Simulation summary

| formula | symmetry | case | method | remark | result | lab value |
|---|---|---|---|---|---|---|
| ordered Ba0.5Ca0.5F2 | R-3m, No. 166 | - | PBE+D3 | - | mean electron mass 0.51 electron masses | - |
| TiVCl6 | P-31m, No. 162 | - | PBE+D3(BJ) | - | volume 23.5 Å³ per atom | - |
| Zn3Pt3Si2 | Pmmm, No. 47 | external pressure of 8 GPa | revPBE | - | calculated band gap 0.00 eV | - |
| BiSbO4 | Cmmm | +2.4% uniaxial strain along [001], other dimensions held | DFT (PBE) | - | mean distance to the nearest neighbour 2.090 Å; shortest distance from Sb to its first shell of neighbours 1.981 Å; longest distance from Sb to its first shell of neighbours 2.127 Å | - |
| ordered Mg0.25Zn0.75O | Pm, No. 6 | - | HSEsol | - | calculated smallest direct gap 2.832 eV | Mg0.25Zn0.75O (alloy, P63mc): band gap = 3.83 eV (film, optical absorption) |
| SrAs2O6 | P-31m, No. 162 | - | MS2 | - | hole mass (harmonic mean over directions) 3.423 m_e | - |
| AlScTa2O8 | P2, No. 3 | external pressure of 4 GPa | DFT (PBEsol) | - | volume 10.6 Å³ per atom | - |
| Sr2ScTaO6 | Amm2, No. 38 | - | mBJ | doubtful | hole mass (harmonic mean over directions) 1.671 m_e | - |
| BiTaSe4 | P-6m2, No. 187 | at the lattice parameters of BiTaS4 | LAK | - | density of states within about 0.2 eV of the Fermi level 0.699 states/eV per atom | - |
| HfSi5C6 | P3m1, No. 156 | - | SevenNet-l3i5+D3(BJ) (machine-learned potential) | - | volume 11.1 Å³ per atom | - |
| Ga4NPAs2 | I-4, No. 82 | - | HSE06 hybrid DFT | - | calculated smallest direct gap 1.262 eV | - |
| YCu | Pm-3m | - | WC | - | density of states within about 0.2 eV of the Fermi level 0.593 states/eV per atom; mean Fermi velocity 5.735 10⁵ m/s | - |
| ordered W0.75Mo0.25S2 | P-6m2, No. 187 | [0001]–[11-20] shear strain: +2.4% | rVV10 | - | mean distance to the nearest neighbour 2.438 Å; shortest distance from Mo to its first shell of neighbours 2.434 Å; longest distance from Mo to its first shell of neighbours 2.436 Å | - |
| ordered Sn0.25Ge0.5Si0.25O2 | P3, No. 143 | external pressure of 15 GPa | DFT (PBE) | - | change in volume -20.31 % | - |
| TiPtSiGe | Pmc21, No. 26 | +1.5% (001) biaxial strain | PET-OMAD-S (machine-learned potential) | doubtful: it relaxed to a cell whose proportions differ from the given one's by over 8% | volume 15.7 Å³ per atom | - |
| Ba2SrTi3O9 | Amm2, No. 38 | -1.5% (001) biaxial strain | DFT (PBEsol) | - | longest distance from O to its first shell of neighbours 2.105 Å; strain normal to the (001) plane 0.947 % | - |